First-principles data

Measurements on unstrained Ba2LaRuO6 (P-1) find a volume of 15.59 Å³/atom (diffraction). Within r²SCAN+rVV10, triclinic Ba₂LaRuO₆ in P1̄ (-0.5% (100) biaxial strain) (remark: not the ground state) is found to have a volume per atom of 15 Å³ per atom.
Within r²SCAN+D4, AuPS2 in Pm (+1% biaxial strain in the (100) plane) is found to have a volume per atom of 22 Å³ per atom.
When unstrained PbSiO3 (P2/c) is measured, the volume is 14.93 Å³/atom (diffraction). Within PBEsol, PbSiO3 in Pm-3m (-4.5% biaxial strain in the (001) plane) is found to have a volume per atom of 10 Å³ per atom.
Within r²SCAN, monoclinic Ga₂AlInAs₃Sb in Cm (+2% (100) biaxial strain) is found to have a volume per atom of 26 Å³ per atom.
Ba5SrS2Se4 in C2/m was studied in r²SCAN, where its volume per atom equals 35 Å³ per atom.
Experiment gives Sc2O2S (P63/mmc) a volume of 13.43 Å³/atom (diffraction). Within vdW-DF-cx, trigonal Sc₂O₂S in P3̄m1 is found to have a volume per atom of 13 Å³ per atom.
Within r²SCAN+D3(BJ), orthorhombic In₄AlP₄As in Imm2 (+1.5% (010) biaxial strain) is found to have a volume per atom of 25 Å³ per atom.
triclinic As₃P in P1̄ was studied in LDA, where its volume per atom equals 20 Å³ per atom.
NaTaOCl4 in C2 (-2.4% biaxial strain in the (100) plane) was studied in MACE-MPA-0+D3(BJ) (machine-learned potential), where its volume per atom equals 22 Å³ per atom.
trigonal La₂Ag₂SiZn in P3m1 was studied in PET-OMat-S (machine-learned potential), where its volume per atom equals 24 Å³ per atom.
Within MACE-MPA-0 (machine-learned potential), InGa2BSb4 in Pm (+2% biaxial strain in the (001) plane) is found to have a volume per atom of 29 Å³ per atom.
Within PBEsol, hexagonal ZnMoN₂ in P6₃/mmc (-0.75% (101̄0) biaxial strain) is found to have a volume per atom of 10 Å³ per atom.
monoclinic ordered TiS₀.₅Se₁.₅ in Pm was studied in HSE06+D3(BJ), where its volume per atom equals 20 Å³ per atom.
Fe2CoIr6 in P-31m (+3% biaxial strain in the (0001) plane) was studied in r²SCAN, where its volume per atom equals 14 Å³ per atom.
tetragonal ordered Si₀.₁₂₅Ge₀.₈₇₅ in P4̄m2 (external pressure of 4 GPa) was studied in PBEsol, where its volume per atom equals 21 Å³ per atom.
La3YO in Pm-3m was studied in PBEsol, where its volume per atom equals 26 Å³ per atom.